Al2MoRu3 (space group Cmmm) / r²SCAN+SOC / enthalpy of formation -0.53 eV per atom
Br2ClHRb4 (space group P2/m), [001] axis strained uniaxially by -3% / r²SCAN+D4 / volume per atom 36.3 A^3/atom
ordered LiTa0.5Nb0.5O3 (space group Amm2) / AM05 / theoretical lowest direct bandgap 3.288 eV
Hf4N (space group Cmmm) / r2SCAN meta-GGA / lowest optical phonon frequency at Γ (imaginary shown as negative) 24.67 cm-1
BaCd2CuO4 (space group Amm2) / HSE06 hybrid DFT / mean density of states in a window of roughly ±0.4 eV centred on E_F 0.220 states/eV per atom / frequency of the highest optical mode at Γ in the computed cell 621.7 cm-1
AsPtY (space group P63mc) / DFT (PBEsol) / mean density of states in a window of roughly ±0.2 eV centred on E_F 0.320 states/eV per atom / isotropic shear modulus μ (Hill approximation) 45.84 GPa / VRH Young's modulus 122.0 GPa / second-order elastic constant C11 231.4 GPa / second-order elastic constant C12 143.0 GPa / second-order elastic constant C13 76.12 GPa
CoHf2V3 (space group R-3m) / MACE-MPA-0 (machine-learned potential) / second-order elastic constant C44 49.57 GPa / polycrystalline Poisson's ratio ν (Hill average) 0.355 / v_L (polycrystal) 4.667 km/s / polycrystalline shear wave velocity 2.211 km/s / elastic-constant Debye temperature T_D 296.4 K
NiSb2Zn (space group P-3m1) / HSE06 hybrid DFT (remark: doubtful: it includes the strain energy of another functional's geometry) / enthalpy of formation -0.17 eV per atom
CaNi3Zn2 (space group P6/mmm) / DFT-LDA / enthalpy of formation -0.29 eV per atom
CNTa4 (space group I-4m2) / MS0 / enthalpy of formation -0.54 eV per atom
AuSb2 (gold diantimonide) (space group Pnnm) / r2SCAN meta-GGA / volume per atom 26.5 A^3/atom [experiment: AuSb2 (Fm-3m): volume 24.57 Å³/atom (diffraction)]
CoNi3 (space group I4/mmm) / PET-OMat-S (machine-learned potential) (remark: without LO-TO splitting) / highest optical phonon frequency at Γ 275 cm-1
C2Ge3PbSi4 (space group Imm2) / LAK (remark: doubtful: it includes the strain energy of another functional's geometry) / enthalpy of formation 0.35 eV per atom
ordered Sc0.75In0.25N (space group I4/mmm), under 3 GPa / DFT (PBEsol) / volume per atom 11.4 A^3/atom
PdTe2 (palladium ditelluride) (space group P-3m1) / DFT (PBEsol) / mean density of states in a window of roughly ±0.2 eV centred on E_F 0.486 states/eV per atom / mean Fermi speed 6.676 10⁵ m/s
C4Ti2VW (space group R3m) / MACE-MPA-0 (machine-learned potential) / lowest optical phonon frequency at Γ (imaginary shown as negative) 102.4 cm-1